Formula	Space group	System	Theory	Remark	Result	experiment
Rb$_2$Co$_3$ZrF$_{12}$	R-3m	-	PBE+U	-	largest spin moment on one atom 2.790 μB	-
Se	P2$_1$/c	ε$_{biax}$ = -1% in the (001) plane	rev-vdW-DF2	-	volume 29 Å³/atom	unstrained Se (P21/c): volume = 29.81 Å³/atom (299 K, diffraction)
NiB	Cmcm	-	PBEsol	-	longest distance from B to its first shell of neighbours 1.788 Å	-
rock-salt CrN	Fm-3m	-	PBEsol	not the ground state	volume 8 Å³/atom	volume = 8.92 Å³/atom (diffraction)
NaLaHf$_2$O$_6$	P4/mmm	-	MACE-MPA-0 (machine-learned potential)	-	bulk modulus 173 GPa	-
NaTl-type LiCd	-	-	PBE	-	volume 18 Å³/atom	-
ScInAl$_2$O$_6$	R3	ε$_{biax}$ = +2% in the (11-20) plane	MACE-MPA-0 (machine-learned potential)	-	lowest optical phonon at the zone centre (negative if imaginary) 163.8 cm⁻¹	-
Hf$_3$W$_2$Si$_3$	P6$_3$/mcm	-	MACE-MPA-0 (machine-learned potential)	-	bulk modulus 198 GPa	-